Q: What does HSE06@PBE give for the α-quartz germanium(IV) oxide(0001) surface (thickness t = 5.7 Å)?
A: The ionization energy is 9.53 eV.

Task: estimate the DFT-LDA result for the (1 1 1) surface of red copper oxide (Cu₂O) (#224) (thickness t = 4.9 Å).
Answer: ionization energy 5.10 eV
Experimentally, it has an ionisation energy of 5.78 eV ((111) face, 90 K, 6 eV laser photoemission).

Task: estimate the DFT (PBE) result for the (11-20) surface of KCaCO3F (P-6m2) (7.7 Å film).
Answer: ionization energy 5.67 eV

Task: estimate the DFT (PBEsol) result for an atomically thin sheet of Hf₃Se₅S.
Answer: ionization energy 5.58 eV

Q: What does HSE06 hybrid DFT give for an atomically thin sheet of ordered In₀.₅Ga₀.₅Se (#160) (3 ML) (remark: doubtful)?
A: The ionization energy is 6.01 eV.

Q: What does rev-vdW-DF2 give for an atomically thin sheet of Bi₂SbGaTe₆ (#8) (2 ML) (remark: doubtful)?
A: The ionization energy is 5.08 eV.

Task: estimate the DFT (PBEsol) result for the Sc₂YN₃(0 1 0) surface (#71) (thickness t = 7.0 Å).
Answer: ionization energy 3.40 eV

Task: estimate the TPSS result for the (110) surface of zinc-blende AlP (F-43m) (17.4 Å film).
Answer: ionization energy 5.75 eV

Q: What does PBE+D3(BJ) give for a sheet of Bi2Sb2Se3Te3 (Cm) (1 layer) (remark: doubtful)?
A: The ionization energy is 5.60 eV.

Task: estimate the PBEsol+D3 result for the ordered Ge₀.₅Si₀.₅O₂(0 0 1) surface (#14) (thickness t = 4.7 Å).
Answer: ionization energy 7.90 eV

Task: estimate the vdW-DF-C09 result for the (112̄0) surface of magnesium germanium nitride (MgGeN₂) (#156) (thickness t = 12.8 Å).
Answer: ionization energy 4.52 eV

Task: estimate the DFT (PBE) result for an atomically thin sheet of BiScSb₂Te₆ (remark: doubtful).
Answer: ionization energy 5.32 eV

Q: What does DFT (PBE) give for a film, in (112̄0) orientation, of ordered In₀.₅Ga₀.₅N (thickness t ≈ 8 Å (ordered-cell indices))?
A: The ionization energy is 5.40 eV.

Task: estimate the DFT-LDA result for the wurtzite beryllium monoxide(101̄0) surface (#186) (thickness t = 9.3 Å).
Answer: ionization energy 7.40 eV

Q: What does HSE06 hybrid DFT give for the ordered Hf₀.₅Ti₀.₅O₂(0 1 0) surface (#18) (thickness t = 7.6 Å)?
A: The ionization energy is 7.51 eV.

Task: estimate the DFT-LDA result for the thortveitite-type indium digermanate(1 1 0) surface (#12) (thickness t = 5.2 Å).
Answer: ionization energy 7.71 eV

Task: estimate the DFT-LDA result for the (10-10) surface of KTlCl2 (P-3m1) (11.2 Å film).
Answer: ionization energy 6.30 eV

Task: estimate the DFT (PBEsol) result for the t-zirconium(IV) oxide(1 0 0) surface (thickness t = 7.2 Å).
Answer: ionization energy 5.88 eV

Q: What does PBEsol+D3 give for the ordered Mg₀.₂₅Cd₀.₇₅S₀.₅Se₀.₅(0 1 0) surface (#8) (thickness t = 4.2 Å)?
A: The ionization energy is 6.08 eV.

Task: estimate the HSE06@PBE result for an atomically thin sheet of ordered Sb₂Se₁.₅Te₁.₅ (#8) (1-layer) (remark: doubtful).
Answer: ionization energy 5.10 eV

Task: estimate the TPSS result for the α-HAlO₂(0 1 0) surface (thickness t = 7.1 Å).
Answer: ionization energy 6.50 eV

Q: What does DFT (PBE) give for W substituting for Mo in a sheet of MoS2 (1 in 12)?
A: The ionization energy is 5.93 eV.

Task: estimate the r2SCAN+D3(BJ)-ATM result for the rhombohedral lanthanum aluminium oxide(112̄0) surface (thickness t = 10.7 Å).
Answer: ionization energy 6.46 eV

Q: What does PBE+D3(BJ) give for an atomically thin sheet of ZrHf₂S₆ (#162) (2 ML)?
A: The ionization energy is 6.33 eV.